DFT results

r2SCAN+SOC gives Sn2CGe in P63mc, #186 (-1.2% biaxial strain in the (10-10) plane) a D(E) averaged from about 0.2 eV below to about 0.2 eV above E_F of 0.151 states/eV per atom, a total energy per atom referenced to zero strain of 3.144 meV per atom and an average in-plane stress (tensile positive) of -1.974 GPa.
DFT (r2SCAN) gives SiO2 in C2221 (at 6 GPa) (remark: without LO-TO splitting) a highest Γ-point phonon frequency of 1286 1/cm. Measurements on SiO2 (P42/mnm) at ambient pressure find a highest zone-centre phonon of 966.2 cm⁻¹ (Raman).
Stillinger-Weber (force field) gives Zn5S2SeTe2 in Cm, #8 (+2% biaxial strain in the (001) plane) (remark: without LO-TO splitting) a highest Γ-point phonon frequency of 422 1/cm.
DFT (PBEsol) gives AlGa3PAs3 in Pmm2, #25 a frequency of the lowest Γ-point optical mode (negative values denote imaginary frequencies) of 70.97 1/cm, an average lattice thermal conductivity at 300 K of 25.47 W/(m K) and an average κ_L at 300 K (isotopically pure) of 25.83 W/(m K).
r2SCAN+SOC gives the lutetium cobalt carbide LuCoC2 in Amm2, #38 (remark: doubtful) a mean Fermi velocity ⟨v_F⟩ of 2.515 10⁵ m/s.
hybrid DFT (HSE06) predicts that ordered Mg0.4Zn0.6O in I-4m2, #119 (-3% biaxial strain in the (001) plane) has a theoretical bandgap of 3.09 eV. When Mg0.4Zn0.6O (alloy, wurtzite, P63mc) is measured, the optical gap is 4.35 eV (film, 298 K, direct-gap plot, excitonic edge, barrier layer, optical transmittance).
MACE-MPA-0 (machine-learned potential) gives Ga3Al2P3As2 in Imm2 an elastic Debye temperature θ_D of 391.0 K.
PET-OMat-S (machine-learned potential) predicts that TiAg2 in Cmmm has an E_f of 0.12 eV/atom.